Calculated properties

[DFT (PBEsol)] WSiC2 in P3m1, +4.5% shear strain between [1-100] and [0001]: theoretical electronic band gap = 0.0 eV
[rev-vdW-DF2] WMo3Se6Te2 in P3m1, under uniaxial strain of +2% in the [1-100] direction: mean atomic volume = 22 Å3/atom
[DFT (PBEsol)] MgZnCo2F10 in C2: heat of formation = -2.2 eV atom⁻¹
[PET-OMAD-S (machine-learned potential)] ZnIn2Se4 in I-4: mean atomic volume = 26 Å3/atom; vs experiment: volume = 26.60 Å³/atom (diffraction)
[MACE-MPA-0 (machine-learned potential)] NaSr2O6Br in Fm-3m: lowest optical-branch frequency at the BZ center (negative for an imaginary mode) = -85.86 cm-1
[DFT (PBE)] MgCdW2O8 in P2, under uniaxial strain of +2.4% in the [001] direction: energy relative to the unstrained structure = 3.643 meV atom⁻¹, axial stress under uniaxial loading (tensile positive) = 4.118 GPa
[DFT (PBE)] CoNiGeSi in P21: minimum first-shell distance around Co = 2.312 Å, longest Co–neighbour distance in the first coordination sphere = 2.887 Å
[PBE+U] Ba3B2Mn3O12 in P-62m: heat of formation = -2.5 eV atom⁻¹
[DFT (PBE)] PbSb2O6-type SrSb2O6, (0001)-plane biaxial strain: +1.5%: lowest optical-branch frequency at the BZ center (negative for an imaginary mode) = 115.2 cm-1, mean high-frequency relative permittivity = 3.530
[MACE-MPA-0 (machine-learned potential)] V2InC in P63/mmc: mean atomic volume = 13 Å3/atom
[DFT (PBEsol)] Sc2Ti2S7 in C2/m: mean atomic volume = 23 Å3/atom
[AM05] Zn4ReGa in F-43m: theoretical electronic band gap = 0.0 eV
[PET-OMAD-S (machine-learned potential)] Sn2HfGeP4 in Cm (remark: without LO-TO splitting): maximum zone-center phonon frequency (no LO-TO splitting) = 404 cm-1
[HSE06@PBE] Cs3RbCl4 in Cmmm, under uniaxial strain of +2% in the [010] direction: theoretical electronic band gap = 6.2 eV
[DFT (r2SCAN)] Nb2CuAl in Pmmm, -1% biaxial strain in the (001) plane: lowest optical-branch frequency at the BZ center (negative for an imaginary mode) = 119.7 cm-1
[DFT (PBE)] Hg3PO4I in P213: heat of formation = -1.2 eV atom⁻¹
[GFN1-xTB (tight binding)] TiO2(B): elastic-constant Debye temperature TD = 604.1 K; vs experiment: TiO2 (tetragonal): Debye temperature = 760 K (single crystal)
[DFT (LDA)] Ru5Ir in P-6m2, uniaxial strain ∥ [1-100]: +2.4%, transverse dimensions constant (remark: doubtful: the k-mesh, or the interpolation on it, may be too coarse): electronic density of states near the Fermi level (within about 0.2 eV) = 0.827 states/eV per atom
[DFT (LDA)] TaSi5C6 in P3m1: electronic density of states near the Fermi level (within about 0.4 eV) = 0.188 states/eV per atom
[MS2] ZrGeO4 in P-4m2 (remark: doubtful): hole conductivity effective mass (directional harmonic mean) = 1.484 m_0
[DFT (PBE)] CsLaMoO5 in P4/nmm, at 3 GPa: theoretical lowest direct band-gap energy E_dir = 3.019 eV
[PBE0@PBE] GeSi2N4 in Imma: theoretical lowest direct band-gap energy E_dir = 3.880 eV
[DFT (PBE)] Tb3Ni5Ga in Imma: mean atomic volume = 17 Å3/atom
[PBE+D3(BJ)] In3GaAl2Sb6 in P3m1 (remark: doubtful: it includes the strain energy of another functional's geometry): heat of formation = 0.0 eV atom⁻¹
[PET-OMat-S+D3(BJ) (machine-learned potential)] WMoS2Se2 in P-6m2, -0.5% uniaxial strain along [1-100]: energy relative to the unstrained structure = 0.279 meV atom⁻¹, axial stress under uniaxial loading (tensile positive) = -0.959 GPa
[PET-OMAD-S (machine-learned potential)] SiC2 in P-3m1, +1% biaxial strain in (0001), no Poisson relaxation: energy relative to the unstrained structure = 3.108 meV atom⁻¹, average in-plane stress (tensile positive) = 5.460 GPa
[vdW-DF-cx] Hg2PbP2 in P-4m2: mean atomic volume = 23 Å3/atom
[GFN1-xTB (tight binding)] CuAu-ordered Ga2PAs in P-4m2, (001)-plane biaxial strain: +0.5%: mean atomic volume = 23 Å3/atom
[DFT (PBEsol)] MnPtNi6 in Fm-3m, +2.25% uniaxial strain along [001] (remark: doubtful): spin polarization around the Fermi energy = -47.89 %
[DFT (PBEsol)] Pd3As2Se2 in C2/m, +5.4% shear strain between [010] and [001]: electronic density of states near the Fermi level (within about 0.4 eV) = 0.388 states/eV per atom, energy relative to the unstrained structure = 1.460 meV atom⁻¹, tangential stress = 0.455 GPa
[DFT (PBE)] HfTiS6, sheet, both in-plane lattice constants changed by +2% (remark: doubtful): ionisation energy = 5.8 eV
[PET-OMat-S (machine-learned potential)] PtRuGeSi in P21: VRH shear modulus G = 50.42 GPa, E_Hill = 138.7 GPa, isotropic Poisson ratio (VRH) = 0.375, longitudinal sound velocity vl (polycrystalline) = 4.694 km/s, polycrystalline shear wave velocity = 2.098 km/s, elastic-constant Debye temperature TD = 289.8 K